Calculated properties

Calculations on a dilute Mn impurity in hexagonal C40 titanium disilicide with DFT (PBEsol) yield an enthalpy of solution of Mn substituting for Ti of -1.10 eV, an E_sol(Mn_Ti) at the solubility limit of 0.34 eV and a ΔV per Mn-for-Ti substitution of -8.5 Å3.
With r2SCAN meta-GGA, we obtain for a (116)-oriented surface of Pd7W (I4/mmm, no. 139) an E_vac − E_F of 4.88 eV.
Calculations on a (201)-oriented surface of Ce7O6Se12Ti4 (Cm, no. 8) with r2SCAN meta-GGA yield a r2SCAN E_ads(H2, molecular) of -0.17 eV.
Calculations on Ag2GeTe4Tl2 (Ibam, no. 72) with r²SCAN+rVV10 yield a theoretical density of 7.27 g/cm³, a formation energy ΔE_cp relative to the most competing phases of 23 meV per atom and a cohesive energy of 2.94 eV/atom.
With r2SCAN meta-GGA, we obtain for NiPRh (P4/nmm, no. 129) a net magnetic moment μ of 0.00 μ_B/atom.
Calculations on a (100)-oriented surface of spinel tin nitride with r²SCAN+rVV10 (remark: about 0.6 eV more on a face of like energy) yield an EA (semi-local DFT) of 4.92 eV and an ionisation energy I at the semilocal level of 5.89 eV. When Sn3N4 (Fd-3m) is measured, the ionisation energy is 5.9 eV (film).
With r2SCAN meta-GGA, we obtain for a (010)-oriented surface of Be2S3Zn (Cc, no. 9) an E_vac − E_VBM of 6.51 eV.
With HSE06 hybrid DFT, we obtain for BBeLiO3 (P2_1/c, no. 14) a computed minimum direct band gap of 8.34 eV.
With r2SCAN meta-GGA, we obtain for TmMgGa (P-62m) a bulk modulus B_0 of 68 GPa.
With HSE06 hybrid DFT, we obtain for GeO4Ti (Cmmm, no. 65) a computed bandgap energy of 2.91 eV.
Calculations on C4DyGd (Cmmm, no. 65) with r2SCAN meta-GGA yield a bulk modulus B_0 of 119 GPa.
Calculations on Ba2La2Se5 (Cmcm, no. 63) with r2SCAN meta-GGA yield an optical dielectric constant calculated with r2SCAN of 5.54.